Task: estimate the r2SCAN+rVV10 result for BaICl (space group Pnma).
Answer: formation energy from the elements -2.62 eV atom⁻¹

Q: What does r2SCAN meta-GGA give for tetragonal CaMg4Pd2 (space group P42/mnm)?
A: The Re(ε) at 633 nm is -14 and the imaginary dielectric function ε_2(633 nm) is 9.4.

Q: What does r2SCAN meta-GGA give for orthorhombic NaMgIrO4 (space group Imma)?
A: The volume per atom is 12.1 Å3/atom.

Q: What does r2SCAN meta-GGA give for tetragonal LiSc3Ru2 (space group P4/mmm)?
A: The unscreened intraband plasma energy is 4.47 eV, the lowest unscreened intraband plasma energy over electric-field directions is 3.95 eV, the lowest plasmon frequency is 11.85 eV, the plasmonic figure of merit −ε′/ε″ at 633 nm is 0.01, the percentage of solar radiation absorbed by an opaque slab is 46 % and the daylight transmittance of a 10 nm film is 33 %.

Q: What does r2SCAN meta-GGA give for tetragonal Ti4ZnIn3 (space group P4/mmm)?
A: The avg. Bader charge (Ti) is 0.92 e, the avg. Bader charge (Zn) is -1.12 e and the avg. Bader charge (In) is -0.85 e.

Q: What does HSE06 hybrid DFT give for C24H26N2O18 (space group P-1)?
A: The calculated direct band gap is 4.18 eV and the calculated E_gap with SO coupling is 4.18 eV.

Q: What does r2SCAN shifted to the HSE06 gap give for monoclinic GeO2 (space group C2/c)?
A: The long-wavelength refractive index is 1.69, the high-frequency dielectric constant is 2.87, the refractive index at 589 nm is 1.71, the optical anisotropy Δn in the long-wavelength limit is 0.009, the refractive-index anisotropy at 589 nm is 0.009 and the Abbe value is 51.
In the lab, GeO2 (P42/mnm) shows an electronic permittivity of 4.4 (along c). In the lab, GeO2 (hexagonal, P3121) shows a refractive index of 1.71 and a size of the birefringence of 0.04.

Task: estimate the r2SCAN+rVV10 result for orthorhombic SrLa2Te3 (space group Immm).
Answer: calculated E_gap with SO coupling 0.00 eV